Cd2Fe2OF6 (Fd-3m, no. 227)
functional: PBE+U
formation energy from the elements: -2.35 eV atom⁻¹

RbLaTa2O7 (P4/mmm)
functional: DFT-PBE
remark: doubtful: it includes the strain energy of another functional's geometry
formation energy from the elements: -3.03 eV atom⁻¹

PbSnO3 (Pca21, no. 29)
functional: DFT-PBEsol
formation energy from the elements: -1.49 eV atom⁻¹

V4ZrN5 (R-3m, no. 166)
functional: DFT-PBE
remark: doubtful: it includes the strain energy of another functional's geometry
formation energy from the elements: -1.28 eV atom⁻¹

Zr2GeO3 (P-6m2, no. 187)
functional: MACE-MPA-0 (machine-learned potential)
remark: doubtful: it relaxed to a cell whose proportions differ from the given one's by over 8%
formation energy from the elements: -2.05 eV atom⁻¹

LaAgSTe (P21/c, no. 14)
functional: LAK
remark: doubtful: it includes the strain energy of another functional's geometry
formation energy from the elements: -1.44 eV atom⁻¹

Cs2PtAuF6 (Fm-3m)
functional: DFT-PBE
formation energy from the elements: -1.70 eV atom⁻¹

δ-CsPbI3
functional: DFT-PBEsol
formation energy from the elements: -1.21 eV atom⁻¹
experiment: formation enthalpy -538.9 kJ/mol, or -1.117 eV/atom (solution calorimetry in DMSO)

WNbCrN3 (R32, no. 155)
functional: SevenNet-l3i5 (machine-learned potential)
formation energy from the elements: -0.45 eV atom⁻¹

MoVS4 (P-6m2, no. 187)
functional: PBE+D3(BJ)
formation energy from the elements: -1.00 eV atom⁻¹

Na6AsBi (P-6m2)
functional: SevenNet-0 (machine-learned potential)
formation energy from the elements: -0.39 eV atom⁻¹

ordered Hg0.5Zn0.5Te (P63mc, no. 186)
functional: PET-OMat-S (machine-learned potential)
formation energy from the elements: -0.30 eV atom⁻¹